In the lab, unstrained SiC (cubic, F-43m) shows a smallest direct gap of 6.0 eV (300 K). When 3C-SiC in F-43m (+1.5% biaxial strain in the (001) plane, other dimensions held) is calculated with PBEsol+D3, the computed minimum direct band gap is 4.395 eV.
When monoclinic ordered Mg0.8Zn0.2O in C2/m is calculated with DFT (PBE) (remark: without LO-TO splitting), the ω_max(Γ) is 567 cm⁻¹.
We ran DFT (PBEsol) on InGaN2 in Cm and found that its lattice parameter a is 5.822 Å, its cell parameter along the b axis is 10.07 Å, its unit-cell parameter c is 5.429 Å, its theoretical density is 6.651 g/cc, its mean nearest-neighbour distance is 1.996 Å and its β angle of the conventional unit cell is 90.00 deg.
When a two-dimensional structure of PdNb2Te6 is calculated with r2SCAN meta-GGA, the work function φ is 4.9 eV.
We ran PBE+D3(BJ) on a two-dimensional structure of arsenic triselenide and found that its computed minimum direct band gap is 0.903 eV.
We ran PBE+D3(BJ) on trigonal MoVS2Se2 in P3m1 ((0001)-plane biaxial strain: +1.2%) and found that its maximum local spin moment is 0.742 μB, its E(ε) − E(0) is 3.544 meV atom⁻¹ and its avg. in-plane stress (+ = tension) is 2.617 GPa.
We ran DFT (PBEsol) on PbVO3 in P4mm (+0.8% biaxial strain in the (110) plane) and found that its electronic density of states near the Fermi level (within about 0.2 eV) is 0.370 states/eV per atom, its degree of spin polarisation around E_F is 99.97 %, its maximum local spin moment is 0.963 μB, its E(ε) − E(0) is 0.401 meV atom⁻¹ and its avg. in-plane stress (+ = tension) is 1.222 GPa.
Measurements on FeF2 (P42/mnm) find a volume of 12.17 Å³/atom (diffraction). When tetragonal iron(II) fluoride in P42/mnm is calculated with DFT (PBEsol), the cell volume per atom is 12 Å^3/atom.